* Cr3CoBe3B2 [P-62m], (21-30) surface: GGA-PBEsol surface energy 3.33 J/m²
* ZnSb2 [P2_1/c]: r²SCAN shear modulus μ 24 GPa, modulus of elasticity in tension 62 GPa
* Ga4OSe5 [P1]: Meep, on r2SCAN with the gap of HSE06 248 nm extinction ratio as a wire-grid polarizer 35.8 dB, TM transmittance of the wire-grid polarizer at 248 nm 41 %
* Al6Sb4Te3 [Imm2]: r2SCAN+rVV10 formation energy -0.34 eV per atom
* lanthanum gallium garnet [Ia-3d]: r2SCANh calculated smallest direct gap 4.58 eV, calculated fundamental gap including spin–orbit effects 4.58 eV, theoretical density 6.31 g/cm^3, energy above the convex hull of competing phases 1 meV atom⁻¹
* Ni2VO4F [P2_1/c]: r2SCAN+U energy advantage of parallel spin alignment over the best alternative arrangement -9 meV per magnetic atom
* Mg6Sn2NH [Fm-3m]: r²SCAN formation energy -0.37 eV per atom
* germanium disulfide [C2/c], carriers: holes: HSE HSE06 hole effective mass along the lightest direction 0.79 m₀, assured hole density-of-states effective mass (HSE06) 3.05 m₀, hole Fermi surface complexity factor (HSE06) 4.1, assured hole Fermi surface complexity factor (HSE06) 4.1, min[E_VB1(k) − E_VB2(k)] for the top two valence bands near the VBM (HSE06) 0.00 eV
* KOF [I4mm]: r2SCAN+rVV10 shear modulus μ 13 GPa, modulus of elasticity in tension 34 GPa
* copper antimony ditelluride [Pnma], temperature: 600, bands: hse06, carriers: electrons, doping: 19: r2SCAN's bands fitted to HSE06's (with spin-orbit coupling) electronic band gap used (HSE06 hybrid functional, spin-orbit effects included) 0.62 eV
* SrCrO4 [I41/a]: r²SCAN incompressibility 77 GPa
* technetium tribromide [Pmmn]: r2SCAN+rVV10 maximum atomic magnetic moment μ_max 1.01 Bohr magnetons, magnetic polarization J 0.00 T, energy advantage of parallel spin alignment over the best alternative arrangement -31 meV per magnetic atom
* Sc2TeS2 [Immm]: Boltzmann equation in r2SCAN+rVV10 relative coherence contribution to the lattice thermal conductivity at 300 K (BTE, r2SCAN) 2.50 %, κph anisotropy ratio (max/min, 300 K, r2SCAN-BTE) 1.76, lowest principal lattice thermal conductivity at 300 K from the phonon Boltzmann equation with r2SCAN force constants 4.46 W/(m K), mean fractional phonon linewidth at T = 300 K from r²SCAN Boltzmann transport calculations 3.42 %, average lattice thermal conductivity at 300 K from the Boltzmann transport equation with r2SCAN 6.28 W/(m K), mean phonon thermal conductivity κph at 300 K and 20 nm grain size calculated using r2SCAN with van der Waals corrections 2.8 W/(m K)
* Tl2LaSbS4 [C2]: r2SCAN+rVV10 dn_avg/dP 76.57 10⁻³ per GPa, maximum stress-optic constant C 66.46 per TPa, maximum acousto-optic figure of merit M2 for longitudinal waves 409.90 10⁻¹⁵ s³/kg, maximum n⁷p²/(ρv) for Brillouin scattering 12622.6 10⁻⁹ m² s/kg
* Bi2FeCrO6 [R3]: r²SCAN (remark: with spin-orbit coupling) energy above the convex hull of competing phases 31 meV atom⁻¹
* AcAlN2 [P212121]: r2SCAN, of the electrons alone, at long wavelengths double refraction 0.115, n 2.493
* Ge2Te3 [R-3]: HSE calculated smallest direct gap 1.76 eV
* MgCdSb2(100) surface [P2_12_12_1]: r²SCAN surface energy 0.46 J/m²
* BaMgZnS3 [Pmn21]: TASK excess of the minimum direct energy gap over Eg (DFT, TASK functional) 0.00 eV
* L10 CoPt(100) surface: r²SCAN E_vac − EF 4.67 eV
* Ba3Rh2F12 [Pn-3m], element: F: r2SCAN-L average nuclear shielding constant of fluorine-19 552 ppm, σ(¹⁹F) spread between sites 0 ppm
* Ni3Au6O14 [P1]: r2SCAN+U theoretical density 7.16 g/cm^3, energy above the convex hull of competing phases 129 meV atom⁻¹
* BeAlB3O7 [P-43m]: r2SCAN, quasi-harmonic to first order mean linear thermal expansion coefficient at 300 K from r2SCAN 3.6 ×10⁻⁶ K⁻¹, linear thermal expansivity α averaged from 300 K to 1000 K using the r2SCAN meta-GGA 6.1 ×10⁻⁶ K⁻¹, thermodynamic Gruneisen parameter γth at T = 300 K from the r2SCAN meta-GGA 0.88, constant-volume thermal pressure coefficient at 300 K from the r2SCAN functional 2.17 MPa/K
* GaAlSiO4 [Pna2_1]: HSE calculated band gap 3.80 eV
* Li5Au5Sb [P3m1], (01-13) surface: r2SCAN+rVV10 surface energy 0.87 J/m²
* Ni2SbAs [P-6m2]: r2SCAN+rVV10 theoretical density 8.42 g/cm^3, energy above the convex hull of competing phases 35 meV atom⁻¹, cohesive energy per atom 4.18 eV per atom, N(EF) 0.41 per eV per atom
* lithium peroxide [P2_1/c]: r²SCAN calculated band gap 3.77 eV; vs measured: Li2O2 (P63/mmc): optical gap 3.0 eV (powder, 295 K, UV/Vis diffuse reflectance)
* CaYAl6 [P4/mmm]: r²SCAN logarithmic average phonon frequency ω_log in r2SCAN 21.8 meV, London magnetic penetration depth of the defect-free crystal from r2SCAN 40 nm, coherence length ξ of the defect-free superconductor calculated with the r2SCAN functional 7349 nm, r2SCAN-calculated λ × mean-squared phonon energy 202 meV²
* PbYBiZrO6(001) surface [P1]: r2SCAN+rVV10 surface energy 0.19 J/m²
* PtGeTe [Pca21]: Boltzmann transport in two models of scattering (r2SCAN's bands fitted to HSE06's, with spin-orbit coupling) two-signed Seebeck coefficient at 600 K 0.0 μV K⁻¹
* ReTc2Si [P4/mmm]: r²SCAN formation energy -0.25 eV per atom
* Y8N7 [Fm-3m]: phonons alone in r2SCAN, at 300 K r2SCAN electron mean free path at 300 K 12.5 nm